{"formula": "trigonal Al2GaCo2", "sg": "P3m1, #156", "case": "Cu_{Al} (6-fold site), substituted fraction x = 1/12", "xc": "DFT-LDA", "DOS within ~0.4 eV of E_F [states/eV per atom]": 0.750}
{"formula": "alpha-SnSe", "case": "free-standing 2D crystal, 2 ML", "xc": "DFT (PBE)", "E_vac − E_VBM [eV]": 4.37, "measured": "SnSe (orthorhombic (GeS-type, Pnma)): ionisation energy = 4.92 eV ((100) face, XPS secondary cut-off)"}
{"formula": "ZB GaAs", "case": "(110) facet, film thickness 18.3 Å", "xc": "HSE06@PBE", "EA [eV]": 4.00, "measured": "electron affinity = 4.07 eV (single crystal, (110) face, photoelectric threshold minus gap)"}
{"formula": "orthorhombic NiPtGe2", "sg": "Pmc21, #26", "case": "(010) facet, film thickness 12.1 Å", "xc": "DFT (PBE)", "⟨d_NN⟩ [angstrom]": 2.420, "height difference between the highest and lowest nuclei in the film [angstrom]": 10.69, "shortest interatomic contact [angstrom]": 2.392}
{"formula": "cubic In4AsP3", "sg": "P-43m, #215", "xc": "PET-MAD-S 1.6 (machine-learned potential)", "average volume per atom [Å3/atom]": 26.4}
{"formula": "tetragonal AgLi4Cl5", "sg": "I4/mmm, #139", "case": "(100) facet, film thickness 3.7 Å", "xc": "DFT (PBE)", "EA [eV]": 3.07}
{"formula": "zinc blende AlAs", "sg": "F-43m, #216", "case": "(110) facet, film thickness 4.0 Å", "xc": "DFT-LDA", "EA [eV]": 3.97, "measured": "AlAs (F-43m): electron affinity = 3.5 eV (300 K)"}
{"formula": "Cd2Zn2S3Se", "sg": "P3m1", "case": "Li substituting for Cd (next to 1 S and 3 Se), 1 in 8", "xc": "HSE06 hybrid DFT", "remark": "doubtful", "total spin moment m_s of the cell [Bohr magnetons]": 0.000, "maximum site-projected spin moment [Bohr magnetons]": 0.000}
{"formula": "monoclinic ZnCs2Cl4", "sg": "P21/m, #11", "xc": "DFT (PBEsol)", "remark": "doubtful", "hole effective mass (harmonic mean over directions) [m_e]": 1.360}
{"formula": "orthorhombic TiGeSi", "sg": "Fdd2, #43", "case": "(010) facet, film thickness 6.4 Å", "xc": "DFT-LDA", "workfunction [eV]": 4.20}
{"formula": "orthorhombic Sn3TiO8", "sg": "Cmmm, #65", "case": "neutral H_{i}, calculated in a cell of 24 atoms", "xc": "B3LYP", "calculated largest energy gap near the Fermi level [eV]": 3.537, "calculated energy of the lowest unoccupied state relative to the highest occupied state [eV]": 0.000}
{"formula": "monoclinic SnC2Si2", "sg": "Cm, #8", "xc": "DFT-LDA", "DOS within ~0.4 eV of E_F [states/eV per atom]": 0.228}